Computed values

Au4Cu2Zn3, (001) surface slab, thickness: approx. 12 Å, indexing: ordered cell, substitution: Pd for outermost Au
functional: HISS
workfunction: 4.55 eV

GaAl3As3Bi in R3m
functional: PBEsol
elastic stiffness coefficient c44: 30.20 GPa
ω_max(Γ) of the simulation cell: 355.8 cm^-1
νH: 0.268
vL (polycrystal): 4.695 km s⁻¹
transverse wave speed cT in a polycrystalline solid: 2.642 km s⁻¹
Debye temperature from elastic constants: 299.9 K

Hf2TaSe3Te3 in P3m1, neutral Se vacancy (site 2 of 3), 36-atom cell, from the pure elements
functional: LDA
remark: doubtful: it includes the strain energy of another functional's geometry
formation energy E_f: 4.31 eV

InGa3Se4 in Pm-3m
functional: optB88-vdW
average volume per atom: 23.0 A^3/atom

Hf3S3Se2Te in Cm, 2D form, 2-layer
functional: r²SCAN+D3(BJ)
remark: doubtful
CBM depth below vacuum: 4.91 eV

trirutile NiO6Sb2(100) surface, 9.3 Å thick layer
functional: HISS
calculated energy band gap: 3.46 eV
expt.: NiO6Sb2 (tetragonal trirutile, P42/mnm): band gap = 3.2 eV (powder, nanostructure, UV-vis absorption)

Au3Cu6Zn2 in C2/m
functional: PBEsol
D(E) averaged from about 0.4 eV below to about 0.4 eV above EF: 0.278 states/eV per atom
mixing energy relative to Au3Cu8 and Au3Zn8 in the C2/m structure: -40.46 meV per atom

V3Mo2Ru in Cmmm, (010) surface, 19.2 Å film
functional: PET-MAD-S 1.6 (machine-learned potential)
E_surf: 2.85 J/m²

Pd3S8V2 in P-3m1, 2D form, layer number N = 1
functional: vdW-DF
calculated direct band gap: 1.843 eV

AlIn6P5Sb2 in R3m, sulfur on the phosphorus site (site 2 of 5), x_S = 20%
functional: r2SCAN
calculated ε(lowest unoccupied) − ε(highest occupied): 0.000 eV

ordered RbCl0.8I0.2 in I4/mmm
functional: HSE06
calculated energy band gap: 5.09 eV

fergusonite LuNbO4(010) surface in C2/c, 16.2 Å thick layer
functional: HSE06
calculated energy band gap: 4.98 eV

ordered Zr0.5Ti0.5I2, 2D form
functional: HISS
remark: doubtful: the cells may be in different spin or electronic states, so their differences needn't come from the stated change
calculated maximum gap around the Fermi energy: 0.517 eV

AgAuCs2P2Rb2 in C2
functional: BLYP
orientationally averaged effective hole mass (harmonic average): 1.538 m₀
mixing energy relative to CsRbAuP and CsRbAgP in the Ama2 structure: 0.427 meV per atom

F6PdZn(11-20) surface in R-3, 10.0 Å thick layer
functional: HISS
CBM depth below vacuum: 7.52 eV

CoFe3MnNi(110) surface in P4mm, 3.5 Å thick layer
functional: HSEsol
remark: doubtful
near-EF spin polarization: -24.58 %

CdIn2GeAs4 in I-42m, (100) surface, 15.1 Å film
functional: r2SCAN
average nearest-neighbor distance ⟨dNN⟩: 2.523 Å
film thickness t from the outermost nuclear positions: 16.02 Å
shortest interatomic distance: 2.394 Å

CoNi2Si5V(100) surface in Imm2, 7.6 Å thick layer
functional: vdW-DF3-opt1
D(E) averaged from about 0.2 eV below to about 0.2 eV above EF: 0.374 states/eV per atom

B2FeNb2 in P4/mbm
functional: LDA
net magnetization: 0.31 Bohr magnetons per atom

CLaZn in C2/m, aluminum on the zinc site, 1/8 substitution
functional: optB88-vdW
remark: doubtful: it includes the strain energy of another functional's geometry
substitution energy E_sub: -0.17 eV

Mo2Re2S7Se in Pm, neutral native selenium interstitial, relative to the pure elements, supercell of 24 atoms
functional: rev-vdW-DF2
remark: doubtful: it includes the strain energy of another functional's geometry
formation energy E_f: 3.27 eV

Se3Sr4 in C2/m
functional: r2SCAN
average volume per atom: 34.9 A^3/atom

Ca3Pd2Ag7 in R-3m, Co substituting for Pd, 16.7% Co
functional: N12
D(E) averaged from about 0.4 eV below to about 0.4 eV above EF: 0.506 states/eV per atom
near-EF spin polarization: -18.56 %
net spin magnetic moment per cell: 1.417 μ_B
largest local spin magnetic moment μ_spin: 1.555 μ_B

RbInPo in Cmcm, (001) surface, 5.5 Å film
functional: HSE06
remark: doubtful: it includes the strain energy of another functional's geometry
E_surf: 0.24 J/m²

Ir4S3Sb4Se in R3
functional: LDA
remark: doubtful: it includes the strain energy of another functional's geometry
mixing energy relative to IrSbSe and IrSbS in the P213 structure: 9.107 meV per atom

hexagonal perovskite BaNiO3, tungsten on the nickel site, 1/6 substitution
functional: r²SCAN+rVV10
calculated maximum gap around the Fermi energy: 0.888 eV
calculated ε(lowest unoccupied) − ε(highest occupied): 0.888 eV

Mg4RhCu3 in P4/mmm, neutral Mg-on-Cu antisite (site 1 of 3), 32-atom cell
functional: r2SCAN
mean radial displacement of the defect's first coordination shell (positive outward): 0.096 Å
largest host-atom relaxation distance: 0.096 Å

Ag2Al3La in P6/mmm, neutral missing silver atom, calculated in a cell of 36 atoms
functional: BLYP
D(E) averaged from about 0.4 eV below to about 0.4 eV above EF: 0.357 states/eV per atom

GeLu2O7Si in Cm, gallium on the silicon site, 1/4 substitution
functional: HSE06
calculated maximum gap around the Fermi energy: 3.837 eV
calculated ε(lowest unoccupied) − ε(highest occupied): 2.042 eV
net spin magnetic moment per cell: 1 μ_B
largest local spin magnetic moment μ_spin: 0.748 μ_B

PdSe6I2 in P-1, sheet, 4 layers
functional: EV93
calculated energy band gap: 1.05 eV

AgCl6Cs2Pb in I4/m, neutral silver on the lead site, calculated in a cell of 40 atoms
functional: MS-PBEl
D(E) averaged from about 0.4 eV below to about 0.4 eV above EF: 0.212 states/eV per atom

Ta2CrS6 in C2/m
functional: PBEsol
remark: doubtful: it includes the strain energy of another functional's geometry
formation enthalpy: -1.05 eV atom⁻¹